## Al3 Mg1 Sr2 (#8)
MACE-MPA-0 (machine-learned potential) results
mean atomic volume: 26.6 Å³/atom
expt.: Al3 Mg1 Sr2 (P63/mmc): volume = 29.69 Å³/atom (293 K, diffraction)

## Mg1 Pb2 Se4 Zn1 (#6)
PET-OMat-S (machine-learned potential) results
remark: without LO-TO splitting
highest optical phonon frequency at Γ: 282 cm-1

## S6 Sn1 Ta1 V1 (#162)
HSE12s results
remark: not the ground state
net magnetic moment μ: 0.15 μB/atom

## brownmillerite Sr₂Fe₂O₅ (#57), under uniaxial strain of +1.6% in the [010] direction, other dimensions fixed
GGA-PBEsol results
calculated electronic band gap: 0.00 eV
expt.: Sr2Fe2O5 (Ima2): band gap = 2.0 eV (film, optical transmission edge)

## NbV3Se6Te2 (P3m1)
r2SCAN+D3(BJ) results
net magnetic moment μ: 0.32 μB/atom

## ZrBi (P213)
PET-OMAD-S (machine-learned potential) results
remark: without LO-TO splitting
highest optical phonon frequency at Γ: 179 cm-1

## cadmium metatantalate (#136)
r²SCAN results
isotropic shear modulus μ (Hill approximation): 78.59 GPa
Young's modulus (Voigt–Reuss–Hill average): 209.1 GPa
C11: 259.2 GPa
C12: 178.8 GPa
C13: 151.9 GPa

## Al2 La3 O9 Ti1 (#164), biaxial ε_∥ = +3%, (112̄0) plane
OFR2 results
net magnetic moment μ: 0.07 μB/atom

## C₁₀H₆Ga₂F₄N₄ (#12), +1.5% [001] uniaxial strain
DFT-LDA results
calculated direct band gap: 3.805 eV

## K1 N2 P1 (#227)
PET-MAD-S 1.6+D3(BJ) (machine-learned potential) results
remark: without LO-TO splitting
highest optical phonon frequency at Γ: 1340 cm-1

## Cd5 Hg1 S3 Te3 (#8)
Stillinger-Weber (force field) results
mean atomic volume: 29.1 Å³/atom

## MgMn2Rh3 (P4/mmm)
vdW-DF2 results
electronic density of states near the Fermi level (within about 0.2 eV): 0.928 states/eV per atom
spin polarisation of the electronic states near the Fermi level: 66.21 %
largest single-site spin moment (m_max): 3.491 Bohr magnetons